DFT results

Calculations on B2 AuZn (space group Pm3̄m) (-1% equibiaxial strain in (001)) with AM05 yield a mean atomic volume of 15.3 Å^3/atom. As measured, unstrained AuZn (Pm-3m) has a volume of 15.48 Å³/atom (diffraction).
With r2SCAN, we obtain for Cu2CrSnS4 (space group I-42m) (remark: doubtful) a mean atomic volume of 20.2 Å^3/atom.
With PBEsol, we obtain for Sr2ZrTiO6 (space group Amm2) a mean atomic volume of 13.2 Å^3/atom.
With optB88-vdW, we obtain for PtNiSi2 (space group Pmn21) (-1.5% uniaxial strain along [010]) a DOS near EF (about ±0.2 eV) of 0.275 states/eV per atom.
Calculations on an atomically thin sheet of LaYGeI₂ (biaxial strain ε∥ = -0.75%) with PBE (remark: doubtful) yield an EA of 4.53 eV.
With PBE, we obtain for MnCo₄B₂Si (space group I4/mcm) a ΔEf of -0.35 eV/atom.
Calculations on Mg₈S₇Se (space group P3m1) (uniaxially strained by -0.5% along [0001]) with HSE06@PBE yield a computed band gap of 3.76 eV.
Calculations on anatase HfO₂ with PBE (remark: doubtful) yield an energy difference ΔE with respect to the fluorite structure of -96.33 meV per atom.
Calculations on NbVC (space group P3m1) with SevenNet-l3i5 (machine-learned potential) yield a mean atomic volume of 12.8 Å^3/atom.
Calculations on PbAl₇ (space group P4/mmm) with r2SCAN (remark: without LO-TO splitting) yield a highest-frequency Γ mode without LO–TO splitting of 316 1/cm.
Calculations on Y₂Sc₄AlN₇ (space group Imm2) (ε = +3% along [100], all other strain components zero) with PET-OMAD-S (machine-learned potential) yield an elastic strain energy of 12.13 meV per atom and a stress along the uniaxial loading direction (positive for tension) of 10.72 GPa.
With r2SCAN, we obtain for cubic K2SiF6 (space group Fm-3m) (+3% biaxial strain in the (001) plane) (remark: without LO-TO splitting) a highest-frequency Γ mode without LO–TO splitting of 747 1/cm. When unstrained K2SiF6 (cubic, Fm-3m) is measured, the highest zone-centre phonon is 722 cm⁻¹ (powder, infrared and INS).
Calculations on Mn₂Fe₂N (space group Pmma) with MACE-MPA-0 (machine-learned potential) yield a ΔEf of -0.14 eV/atom.
With PBEsol, we obtain for InSn (space group R3̄m) a density of 7.496 g/cc, an average nearest-neighbor distance ⟨dNN⟩ of 3.291 Å, a unit-cell edge length a of 3.349 Å, a unit cell dimension c of 15.98 Å and a d_min(Sn–any atom) of 3.291 Å.
Calculations on PdCuSn2 (space group P3m1) with MACE-MPA-0 (machine-learned potential) yield an incompressibility of 81 GPa.
With r2SCAN, we obtain for MnFe₃ (space group P4/mmm) a DOS near EF (about ±0.2 eV) of 0.607 states/eV per atom, an average band velocity magnitude at EF of 3.130 10⁵ m/s, a spin polarization near the Fermi level of 29.29 % and a largest atomic spin magnetic moment of 2.570 Bohr magnetons.